DFT results

compound & symmetry & system & functional & remark & result & experiment \\
\hline
Be1 Mg2 Te6 Zn3 & P3m1, no. 156 & - & DFT-PBEsol & - & cell volume per atom 29 Å^3/atom & - \\
As1 In2 P1 & R-3m, no. 166 & - & DFT-r2SCAN & - & reciprocal of the direction-averaged inverse hole effective mass 0.104 m0 & - \\
Sc2S3 (scandium(III) sulfide) & R-3, no. 148 & under 1 GPa & DFT-HSE06 & - & theoretical electronic band gap 2.4 eV & Sc2S3 (Fddd) at ambient pressure: band gap = 2.8 eV \\
Br1 Cl2 Rb1 & P6_3/mmc, no. 194 & - & DFT-PBEsol & - & electron band mass 1.26 m0 & - \\
Au5 Tl1 & Cmmm, no. 65 & - & BLYP & - & cell volume per atom 21 Å^3/atom & - \\
Ga5 Rh4 Ru1 & P4/mmm, no. 123 & - & DFT-HSE06 & without LO-TO splitting & highest Γ-point phonon frequency 262 cm-1 & - \\
K3P (potassium phosphide) & P6_3/mmc, no. 194 & (0001) plane strained biaxially by +2.4% & DFT-PBEsol & - & energy difference ΔE with respect to the unstrained lattice 4.405 meV per atom; average in-plane normal stress (+ tensile, − compressive) 0.842 GPa & - \\
Ag1 Ru2 & P-6m2, no. 187 & - & DFT-PBEsol & - & lowest Γ-point phonon frequency excluding acoustic modes (imaginary reported as negative) 47.92 cm-1 & - \\
Al1 Ru2 Si1 & Fm-3m, no. 225 & - & DFT-r2SCAN & - & formation energy -0.8 eV atom⁻¹ & - \\
Mn2Fe2PdPt & P2/m & on the lattice of Mn2Fe2PdNi & DFT-r2SCAN & - & average nearest-neighbor distance 2.565 Å; average of the 12 shortest interatomic distances from the Pt site 2.667 Å & - \\
CuAu-ordered copper gallium sulfide & - & - & DFT-HSE06 & - & theoretical E_g^dir 1.791 eV & CuGaS2 (I-42d): band gap = 2.43 eV \\
NbPt2Cu & P4/mmm & - & DFT-PBEsol & - & lowest Γ-point phonon frequency excluding acoustic modes (imaginary reported as negative) 74.60 cm-1 & - \\
Hg4 Se3 Te1 & Amm2, no. 38 & - & DFT-PBEsol & - & θ_D from elastic constants 141.1 K & - \\
Al5 P1 Sb4 & R3m, no. 160 & - & DFT-PBEsol & - & cell volume per atom 27 Å^3/atom & - \\
NaAlI4 (sodium tetraiodoaluminate) & I-4, no. 82 & lattice fixed to that of CuAlI4 & N12 & without LO-TO splitting & highest Γ-point phonon frequency 347 cm-1 & - \\
Al3 In2 N5 & R-3m, no. 166 & uniaxial strain ε = +2% along [11-20] & DFT-HSE06 & - & theoretical E_g^dir 3.549 eV & - \\
Ca3 Na1 Zn2 & P4mm, no. 99 & lattice fixed to that of SrCa3Zn2 & LDA (VWN) & - & average DOS within approximately ±0.2 eV of the Fermi level 0.782 states/eV per atom & - \\
Bi1 In2 La1 S3 Te1 & Pm, no. 6 & - & DFT-PBEsol & - & reciprocal of the direction-averaged inverse hole effective mass 0.107 m0; polycrystalline shear modulus in the Voigt-Reuss-Hill approximation 14.19 GPa; VRH-averaged elastic modulus E 36.72 GPa; ω_max(Γ) of the simulation cell 245.6 cm-1; mixing energy relative to LaIn2BiTe4 and LaIn2BiS4 in the P2/m structure -5.294 meV per atom; Poisson's ratio from the Hill-averaged bulk and shear moduli 0.294 & - \\
Ag2 Pd1 Pt5 & Immm, no. 71 & uniaxial strain ε = -1.6% along [001] & PET-OMat-S (machine-learned potential) & - & lowest Γ-point phonon frequency excluding acoustic modes (imaginary reported as negative) 75.71 cm-1 & - \\
InVO4 & F-43m & - & PET-OMat-S+D3(BJ) (machine-learned potential) & without LO-TO splitting & highest Γ-point phonon frequency 963 cm-1 & InVO4 (Cmcm): highest zone-centre phonon = 918 cm⁻¹ (Raman) \\
Ag1 Al1 Pd2 & P4/mmm, no. 123 & - & DFT-r2SCAN & - & average DOS within approximately ±0.2 eV of the Fermi level 0.284 states/eV per atom; average band velocity magnitude at E_F 9.213 10⁵ m/s; intraband plasma frequency ω_p (isotropic average) 6.926 eV; in-plane Drude plasma frequency 6.370 eV; ħω_p,c 7.922 eV; bulk resistivity × MFP, directional mean 10.78 10⁻¹⁶ Ω m² & - \\
Al1 B4 Mo1 & P6/mmm, no. 191 & uniaxial strain ε = -2.4% along [1-100] & DFT-PBEsol & - & cell volume per atom 8 Å^3/atom & - \\
S1 Se2 Te1 Zn4 & I-42m, no. 121 & - & DFT (LDA) & - & θ_D from elastic constants 285.1 K & - \\
Ir3 Si1 V2 & P4/mmm, no. 123 & - & DFT-PBEsol & - & second-order elastic constant C33 477.4 GPa; second-order elastic constant C44 154.9 GPa; intraband plasma frequency ω_p (isotropic average) 5.144 eV; in-plane Drude plasma frequency 5.497 eV; ħω_p,c 4.354 eV; bulk resistivity × MFP, directional mean 9.410 10⁻¹⁶ Ω m² & - \\